stannite Cu2HgSnSe4: calculated and measured properties

Lattice constant c. Measurements give 11.413 Å (tetragonal), 11.48 Å (stannite, 300 K), 11.418 Å (powder X-ray diffraction) and 11.47 Å (tetragonal). Calculations give 11.62 Å with PBE, 11.42 Å with PBEsol and 11.48 Å with r2SCAN.

Density. Measurements give 6.45 g/cm³ (tetragonal, experimental density), 6.531 g/cm³ (stannite, 300 K, X-ray), 6.514 g/cm³ (tetragonal, calculated from lattice parameters, X-ray) and 6.47 g/cm³ (tetragonal, experimental density). Calculations give 6.35 g/cm³ with HSE06, 6.532 g/cm³ with PBEsol, 6.173 g/cm³ with PBE, 6.41 g/cm³ with r2SCAN and 6.51 g/cm³ with r2SCAN+rVV10.

Band gap. In the lab it is 0.17 eV (tetragonal). Calculations give 0.00 eV with r2SCAN, 2.59 eV with CAM-B3LYP, 0.32 eV with HSE06, 0.00 eV with PBEsol, 0.00 eV with WC, 0.00 eV with LDA, 0.00 eV with mBJ, 0.00 eV with optPBE-vdW, 0.56 eV with B3PW91, 0.60 eV with HSE12, 0.00 eV with PBE, 0.00 eV with vdW-DF-C09, 0.00 eV with TPSS and 0.00 eV with SOGGA.